First-principles data

DFT-PBEsol run on Si4Ge3Sn (P3m1, No. 156), neutral Ge vacancy (next to 4 Ge), supercell of 32 atoms finished: density of states within about 0.4 eV of the Fermi level = 0.173 states/eV per atom
r²SCAN+D3(BJ) run on B3 AlAs, (1 1 0) slab, 10.0 Å thick finished: ionization potential = 5.62 eV [expt.: AlAs (F-43m): ionisation energy 6 eV]
PET-OMat-S (machine-learned potential) run on In3Al2PAs4 (Cm), Cd substituting for Al (site 2 of 2), 1 in 6 finished: substitution energy = 0.94 eV
r²SCAN+rVV10 run on Al2Ga4P3As3 (P1, No. 1), neutral Ga on the Al site (next to 1 As and 3 P), relative to the pure elements, supercell of 36 atoms (remark: doubtful: it includes the strain energy of another functional's geometry) finished: formation energy = 0.41 eV
DFT (LDA) run on BiSbSe2Te (P2/m, No. 10) (remark: without LO-TO splitting) finished: highest zone-center phonon = 180 cm-1 [expt.: BiSbSe2Te (alloy, R-3m): highest zone-centre phonon 186.6 cm⁻¹ (5 K, Raman)]
DFT-r2SCAN run on Al6Te3SeS2, 2D slab (remark: doubtful) finished: ionization potential = 5.34 eV
LAK run on KO3Cl phase II (R3m) finished: calculated smallest direct gap = 5.688 eV [expt.: KO3Cl (P21/m): band gap 8.0 eV (reflection and photoemission yield spectra)]
DFT-r2SCAN run on Ti4Al2CN (P-3m1, No. 164), (11-20) slab, 4.5 Å thick finished: work function = 3.77 eV
DFT-PBEsol run on SnHf2SiO8 (Imm2, No. 44), neutral O vacancy (site 4 of 4), supercell of 24 atoms finished: mean outward shift of the defect site's first shell of neighbours = -0.102 Å, largest shift of a host atom = 0.805 Å
PET-MAD-S 1.6 (machine-learned potential) run on MoPt2-type VNi2, (0 0 1) slab, 15.0 Å thick finished: surface energy = 2.83 J/m2
DFT-PBEsol run on KNa (Pm-3m, No. 221) finished: density of states within about 0.4 eV of the Fermi level = 0.609 states/eV per atom
LDA (VWN) run on NbSTe (R3m, No. 160), 2D slab, 3 layers thick finished: calculated band gap = 0.00 eV
DFT (LDA) run on Pb3Si2C3 (P3m1) finished: formation energy = 0.53 eV/atom
SevenNet-l3i5 (machine-learned potential) run on InBi (P4/nmm) finished: formation energy = -0.01 eV/atom
DFT (LDA) run on HfSiC2 (R3m, No. 160), (11-20) slab, 6.6 Å thick finished: ionization potential = 4.08 eV
DFT-PBE run on NaLiNb2O6 (R3, No. 146), neutral Nb vacancy (3-fold site), supercell of 40 atoms (remark: doubtful) finished: net spin moment of the cell = 3 μB
DFT-PBEsol run on FeCoB2 (Pmn21), (100) surface, 4.5 Å film finished: magnetic moment = 0.34 μB/atom
DFT-r2SCAN run on In3P2As (Pmm2, No. 25), neutral In on the As site, supercell of 24 atoms finished: mean outward shift of the defect site's first shell of neighbours = 0.116 Å, largest shift of a host atom = 0.140 Å
MACE-MPA-0 (machine-learned potential) run on NbSiC2 (P3m1, No. 156), substitutional N impurity at the C site (next to 4 Si), 1 out of 16 finished: substitution energy = -1.32 eV
DFT (LDA) run on In (Im-3m, No. 229), (1 1 0) slab, 15.7 Å thick finished: surface energy = 0.52 J/m2 [expt.: In (I4/mmm): mean surface energy 0.63 J/m² (generally measured just below the melting point)]
DFT-PBE run on LaTaN2F2 (Cmc2_1, No. 36), (1 1 0) slab, 7.5 Å thick finished: mean distance to the nearest neighbour = 2.003 Å, distance between the film's outermost nuclei = 6.989 Å, shortest distance between two atoms = 1.828 Å
DFT-PBE run on Ru2IrNi2Al5 (P4mm, No. 99), (1 1 0) slab, 8.4 Å thick (remark: doubtful: it includes the strain energy of another functional's geometry) finished: surface energy = 1.93 J/m2
PET-OMat-S (machine-learned potential) run on orthorhombic BaCl2 (Pnma, No. 62), (0 0 1) slab, 4.7 Å thick finished: surface energy = 0.12 J/m2
DFT-PBEsol run on CuAl7 (C2/m, No. 12), neutral Cu on the Al site (site 3 of 4), 32-site supercell, μ_Cu at the Cu-rich limit finished: formation energy = -0.18 eV